Simulation summary

According to HSE06+D3(BJ), ordered In0.5Ga0.5S0.25Se0.75 (Pm) ((001) biaxial strain, ε = -3%) has a volume per atom of 24.0 Å3/atom. At the HISS level, Zn2SnPbSb4 (I-4) shows a volume per atom of 31.7 Å3/atom. At the HISS level, MgZnHg4Se4Te2 (Cm) shows a volume per atom of 29.1 Å3/atom. At the r2SCAN meta-GGA level, CaAl2Sb2 (R-3m) shows a volume per atom of 28.6 Å3/atom. At the GGA-PBEsol level, CuNiGe3O8 (Cm) ((100) biaxial strain, ε = -1.5%) shows a volume per atom of 10.1 Å3/atom. At the r2SCAN meta-GGA level, CuPt-ordered In0.5Al0.5P (R3m) (under uniaxial strain of -1% in the [0001] direction) shows a volume per atom of 22.8 Å3/atom. According to GGA-PBEsol, TaRhNiCu (I-4m2) has a volume per atom of 13.1 Å3/atom. According to r2SCAN meta-GGA, GaAl2P3 (C222) has a volume per atom of 20.4 Å3/atom. According to r2SCAN+D3(BJ)-ATM, Zr3TiN4O2 (Amm2) has a volume per atom of 16.8 Å3/atom. At the GGA-PBEsol level, Ti8ZnCd (Cmmm) (remark: doubtful: it relaxed to a cell whose proportions differ from the given one's by over 8%) shows a volume per atom of 16.6 Å3/atom. At the GGA-PBEsol level, ordered In0.4Al0.6P0.4Sb0.6 (R3m) (P = 2 GPa) shows a volume per atom of 26.6 Å3/atom. According to vdW-DF-cx, Ca2IrCdC (P4/mmm) has a volume per atom of 19.7 Å3/atom. According to r2SCAN meta-GGA, ordered In0.25Ga0.5Al0.25Sb (Amm2) has a volume per atom of 30.5 Å3/atom. According to Tersoff (force field), gallium nitride (GaN) (R3m) ((0001) biaxial strain, ε = -1.6%) has a volume per atom of 11.1 Å3/atom. In the lab, unstrained GaN (P63mc) shows a volume of 11.52 Å³/atom (diffraction). According to PET-OMat-S (machine-learned potential), kotulskite (palladium monotelluride) (under uniaxial strain of -1.2% in the [1-100] direction) has a volume per atom of 22.0 Å3/atom. In experiments on unstrained PdTe (P63/mmc), the volume is 21.17 Å³/atom (diffraction). At the r2SCAN meta-GGA level, ReCrB2 (Amm2) shows a volume per atom of 9.1 Å3/atom. According to r2SCAN+rVV10, Ge2PtS6 (C2/m) has a volume per atom of 19.7 Å3/atom. According to HSE06 hybrid DFT, InB3P3Sb (P3m1) has a volume per atom of 16.1 Å3/atom. At the HSE06 hybrid DFT level, Pt3CuAl2 (P4/mmm) shows a volume per atom of 14.0 Å3/atom. At the PBEsol+D3 level, ordered In0.5Al0.5N (P-4m2) (P = 6 GPa) shows a volume per atom of 12.3 Å3/atom. At the SevenNet-0 (machine-learned potential) level, Sc2GaC (P6_3/mmc) shows a volume per atom of 17.4 Å3/atom. According to r2SCAN+rVV10, AgRh4Ti5 (P4/mmm) has a volume per atom of 15.1 Å3/atom. According to PET-OMAD-S (machine-learned potential), MgYAu2 (P4/mmm) has a volume per atom of 19.9 Å3/atom. At the optB88-vdW level, Pb6CdSe7 (I4/mmm) shows a volume per atom of 30.1 Å3/atom. At the WC level, MgGa2PbN4 (I-42m) shows a volume per atom of 13.3 Å3/atom. According to r2SCAN meta-GGA, Hf2PtAu (Cmmm) has a volume per atom of 18.8 Å3/atom. According to vdW-DF-cx, TiTaCu (P4/nmm) has a volume per atom of 15.3 Å3/atom. At the N12 level, SnC (P63mc) shows a volume per atom of 15.7 Å3/atom. At the GGA-PBEsol level, ordered Si0.5Sn0.5 (P6_3mc) (P = 4 GPa) shows a volume per atom of 25.4 Å3/atom. At the r2SCAN+D3(BJ) level, C3IN (P2_1/m) shows a volume per atom of 21.1 Å3/atom. At the GGA-PBEsol level, ZrPtNi4 (F-43m) shows a volume per atom of 12.5 Å3/atom. According to PET-OMAD-S (machine-learned potential), MgY2HfO6 (R-3) has a volume per atom of 12.4 Å3/atom.